BaCaZn2Bi4 in Imma by PET-OMAD-S (machine-learned potential) → mean atomic volume 28.6 A^3/atom
Na2PdO3 in C2/m by MACE-MPA-0 (machine-learned potential) → mean atomic volume 11.7 A^3/atom
Fe3Pd3Pt2 in Pmmm by SevenNet-0 (machine-learned potential) → mean atomic volume 14.2 A^3/atom
RhGa in P2_13, (001) in-plane biaxial strain of -2% by PBEsol → mean atomic volume 13.6 A^3/atom [measured: unstrained RhGa (Pm-3m): volume = 13.55 Å³/atom (diffraction)]
PdNb2O6 in C2/m by HSE06 → mean atomic volume 12.6 A^3/atom
Cs2ScAlC4O12 in P-1 by PBEsol → mean atomic volume 13.8 A^3/atom
ScTi2Fe3 in P4/mmm by PBEsol → mean atomic volume 13.0 A^3/atom
Nb8Ni in Fmmm, pressure: 4 GPa by r2SCAN → mean atomic volume 16.8 A^3/atom
TiPd3 in Pmmn, (001) in-plane biaxial strain of -1.5% by r2SCAN → mean atomic volume 14.7 A^3/atom [measured: unstrained TiPd3 (Pm-3m): volume = 13.94 Å³/atom (diffraction)]
TiVNbN3 in P3m1 by PBEsol → mean atomic volume 9.4 A^3/atom
Mg2Pb2SnSe5 in I4/mmm, pressure: 2 GPa by PET-OMAD-S (machine-learned potential) → mean atomic volume 24.2 A^3/atom
Mg3Y3AuSi2 in P-62m by r²SCAN-L → mean atomic volume 21.4 A^3/atom
MnRu2Li in R-3m, pressure: 9 GPa by PBEsol → mean atomic volume 11.4 A^3/atom
KInP2S7 in C2 by PBEsol → mean atomic volume 24.8 A^3/atom [measured: volume = 24.74 Å³/atom (diffraction)]
FePtAl in P6_3/mmc by MACE-MPA-0 (machine-learned potential) → mean atomic volume 14.1 A^3/atom
La2Al4Si4ON in P4/mmm by PBEsol → mean atomic volume 17.4 A^3/atom